Simulation summary

NbTa3CN3 (space group P3m1) by WC -> calculated Eg 0.00 eV
PbTi4O9 (space group C2), on the lattice of PbGe4O9 by r2SCAN -> calculated Eg 3.20 eV
orthorhombic CdHg2ZnTe4 (space group Amm2) by r2SCAN -> calculated Eg 0.31 eV
Ti3Rh (space group Fm-3m) by HSE12s (remark: not the ground state) -> calculated Eg 0.00 eV
LiKSO4 (space group I-4) by HSE06 -> calculated Eg 7.17 eV
orthorhombic GaAl2Bi3 (space group Imm2), keeping the GaAl2Sb3 lattice by M11 -> calculated Eg 3.68 eV
tetragonal CoNi2Zn3 (space group P4/mmm) by HSE06 -> calculated Eg 0.00 eV
trigonal Pb2CdI6 (space group P-31m), biaxially strained by -2.25% in the (0001) plane, cell otherwise fixed by DD-RSH-CAM -> calculated Eg 3.54 eV
Zr2VZn (space group P4/mmm), on the lattice of Ti2VZn by r2SCAN -> calculated Eg 0.00 eV
cubic LiTaIrIn (space group F-43m), keeping the LiTaIrAl lattice by HSE06 -> calculated Eg 1.60 eV
CaLaAu4 (space group Imm2) by HSE06 -> calculated Eg 0.00 eV
stannite Cu2HgSiTe4 (space group I-42m) by HSE06 -> calculated Eg 0.83 eV
SrCd3O4 (space group Pm-3m) by AM05 -> calculated Eg 0.00 eV
hexagonal SrRh3Sn2 (space group P6mm) by r2SCAN -> calculated Eg 0.00 eV
orthorhombic N (space group Immm) by r2SCAN+D3(BJ) -> calculated Eg 7.57 eV [measured: N2 (Pa-3): optical gap = 8.5 eV (film, 6 K, VUV absorption)]
tetragonal V2Rh2ZnIn (space group P4mm) by PBEsol -> calculated Eg 0.00 eV